DFT results

Calculations on rhombohedral Rb₂Mn₃Br₈ in R3̄m, no. 166 with r²SCAN+U+rVV10 yield a magnetic moment at the Mn site of 4.57 μ_B.
Calculations on monoclinic Ba₂Sr₃Ga₂ in C2/m, no. 12 with r2SCAN yield a magnetic moment at the Ga site of 0.11 μ_B.
With r2SCAN, we obtain for rhombohedral Cs₂Pa₃OsO₁₂ in R3̄m, no. 166 a magnetic moment at the Os site of 0.40 μ_B.
Calculations on monoclinic BaCoNpO₅ in C2/c, no. 15 with r²SCAN+U yield a magnetic moment at the Co site of 2.47 μ_B and a magnetic moment at the Np site of 1.07 μ_B.
Calculations on triclinic C₂₄H₂₄O₁₈Yb₂ in P1̄, no. 2 with r²SCAN+rVV10 yield a magnetic moment at the Yb site of 0.95 μ_B.
With r2SCAN, we obtain for orthorhombic Sc₁₄ZrAl in Amm2, no. 38 a magnetic moment at the Zr site of 0.12 μ_B.
With r²SCAN+rVV10, we obtain for monoclinic Y₄BBr₆ in C2/c, no. 15 a magnetic moment at the B site of -0.03 μ_B.
Calculations on tetragonal Zr₂Ti₅Co₂Zn in P4/mbm, no. 127 with r2SCAN yield a magnetic moment at the Co site of -0.13 μ_B.
Calculations on rhombohedral Ta₂Cr₃Fe in R3̄m, no. 166 with r2SCAN yield a magnetic moment at the Ta site of -0.07 μ_B, a magnetic moment at the Cr site of 0.42 μ_B and a magnetic moment at the Fe site of 2.40 μ_B.
Calculations on monoclinic Ag₆CuF₈ in C2/m, no. 12 with r²SCAN+U yield a magnetic moment at the Cu site of 0.78 μ_B.
Calculations on tetragonal Y₂CoIr₄Si₃ in P4̄m2, no. 115 with r2SCAN yield a magnetic moment at the Y site of -0.05 μ_B and a magnetic moment at the Co site of 2.02 μ_B.
With r2SCAN, we obtain for V4MoCr5 in P4/mmm a magnetic moment at the Mo site of -0.62 μ_B.
With r²SCAN+rVV10, we obtain for C14H20CoN8O8 in P-1 a magnetic moment at the Co site of 2.54 μ_B.
With r2SCAN, we obtain for tetragonal PtGaO₄ in I4₁md, no. 109 a magnetic moment at the Pt site of 0.30 μ_B.
Calculations on Ca2LaIrO6 in P21/c with r2SCAN yield a magnetic moment at the Ir site of 0.87 μ_B.
Calculations on V2MnIr in F-43m with r2SCAN yield a magnetic moment at the Mn site of 3.49 μ_B and a magnetic moment at the Ir site of 0.15 μ_B.
With r2SCAN, we obtain for orthorhombic Ni₂Pd₃Pt₃ in Pmmm, no. 47 a magnetic moment at the Ni site of 1.09 μ_B.
Calculations on NiPt in Pmmn with r2SCAN yield a magnetic moment at the Ni site of 0.98 μ_B and a magnetic moment at the Pt site of 0.38 μ_B. In the lab, Ni0.5Pt0.5 (alloy, Fm-3m) shows an ordered moment of 0.28 μB (for Ni, magnetic diffuse neutron scattering) and an ordered moment of 0.17 μB (for Pt, magnetic diffuse neutron scattering).
With r2SCAN, we obtain for Co4NiPt in Pmmm a magnetic moment at the Ni site of 0.83 μ_B and a magnetic moment at the Pt site of 0.38 μ_B.
Calculations on triclinic Ag₃Ru(NH₃)₆(CN)₆·2H₂O in P1̄, no. 2 with r²SCAN+rVV10 yield a magnetic moment at the Ru site of 0.71 μ_B.
With r2SCAN, we obtain for hexagonal GdPdCd in P6̄2m, no. 189 a magnetic moment at the Gd site of 7.16 μ_B.
Calculations on orthorhombic Sc₂US₄ in Cmcm, no. 63 with r2SCAN yield a magnetic moment at the U site of 2.56 μ_B.
Calculations on tetragonal CoNi₅Pt₂ in I4/mmm, no. 139 with r2SCAN yield a magnetic moment at the Co site of 2.16 μ_B and a magnetic moment at the Pt site of 0.26 μ_B.
Calculations on TlCrS2 in R3m with r2SCAN yield a magnetic moment at the Cr site of 2.82 μ_B.